Computed values

hexagonal Cr3GaC2 (P63/mmc), non-spin-polarized | r2SCAN | atomic volume: 10.2 Å^3/atom
Ca16IrSi7O32 (Cm) | r2SCAN | atomic volume: 13.9 Å^3/atom
monoclinic KSr2Si4O10F (P21/c) | r2SCAN | atomic volume: 14.6 Å^3/atom
orthorhombic Na3Ca2BiO6 (Fddd) | r2SCAN | atomic volume: 13.3 Å^3/atom [experiment: volume = 13.41 Å³/atom (294 K, diffraction)]
triclinic Lu7Y8WO20(O2)6 (P1) | r2SCAN | atomic volume: 12.4 Å^3/atom
Ga7Rh8RuF48 (R-3) | r2SCAN0 | atomic volume: 11.6 Å^3/atom
orthorhombic Cd7P10 (Fdd2) | r2SCAN | atomic volume: 21.9 Å^3/atom [experiment: volume = 21.49 Å³/atom (diffraction)]
tetragonal InSb (P4/nmm) | r2SCAN+rVV10 | atomic volume: 28.9 Å^3/atom [experiment: InSb (F-43m): volume = 33.85 Å³/atom (diffraction)]
SrCu2Al9 (I41/amd) | r2SCAN | atomic volume: 17.1 Å^3/atom
rhombohedral As2Te2Se (R-3m) | r2SCAN+rVV10 | atomic volume: 26.7 Å^3/atom
monoclinic MnWO4 (P2/c) | HSE06 | atomic volume: 11.6 Å^3/atom [experiment: volume = 11.53 Å³/atom (diffraction)]
tetragonal V4W3 (I4/mmm) | r2SCAN | atomic volume: 14.3 Å^3/atom
triclinic MgZnC8O8N12H20Cl4 (P-1) | HSE06+D3 | atomic volume: 10.2 Å^3/atom
monoclinic YFeAl4 (P21/m) | r2SCAN | atomic volume: 17.4 Å^3/atom
hexagonal MoAl5 (P6322), non-spin-polarized | r2SCAN | atomic volume: 15.1 Å^3/atom [experiment: MoAl5 (P6322): volume = 15.43 Å³/atom (diffraction)]
CaCdO2 (R-3m) | r2SCAN | atomic volume: 13.3 Å^3/atom
triclinic Y6Bi17TcO36 (P1) | HSEsol | atomic volume: 16.8 Å^3/atom
Ca6HfO8 (Fm-3m) | r2SCAN0 | atomic volume: 14.3 Å^3/atom
orthorhombic Gd2AgAl3 (Pmm2) | r2SCAN | atomic volume: 21.8 Å^3/atom
orthorhombic Mg3Pd3Zn2 (Immm) | r2SCAN+rVV10 | atomic volume: 15.2 Å^3/atom
cubic Pb2MgReO6 (Fm-3m) | r2SCAN | atomic volume: 12.6 Å^3/atom
orthorhombic Gd4O4Se3 (Amm2) | r2SCAN | atomic volume: 18.7 Å^3/atom
orthorhombic Sc2Ni3Si4 (Cmce) | r2SCAN | atomic volume: 13.4 Å^3/atom
orthorhombic La3PtSn (Pnma) | r2SCAN+rVV10 | atomic volume: 31.5 Å^3/atom
trigonal Bi4As2Te3 (P-3m1) | rev-vdW-DF2 | atomic volume: 31.3 Å^3/atom
tetragonal Nb5S2 (I4/mmm) | r2SCAN+D4 | atomic volume: 17.2 Å^3/atom
monoclinic MnIn17Al18P36 (Pm) | PBEsol | atomic volume: 22.6 Å^3/atom
monoclinic Pb23Sn8VTe32 (Cm) | r2SCAN+rVV10 | atomic volume: 33.4 Å^3/atom
orthorhombic CoHf24Ta24N24 (Fmm2), non-spin-polarized | r2SCAN | atomic volume: 14.1 Å^3/atom
calcite-type VBO3 (R-3c) | r2SCAN+U+rVV10 | atomic volume: 8.9 Å^3/atom [experiment: volume = 8.64 Å³/atom (diffraction)]
orthorhombic BaBi2Nb2O9 (Fmm2) | HSE06 | atomic volume: 14.5 Å^3/atom
Ti4GeN3 (P63/mmc) | r2SCAN | atomic volume: 11.1 Å^3/atom